C5H10Br2O2 (P21/c): calculated and measured properties

Volume. Calculations give 10.26 Å³/atom with r²SCAN+rVV10. Measurements give 10.78 Å³/atom (173 K, diffraction).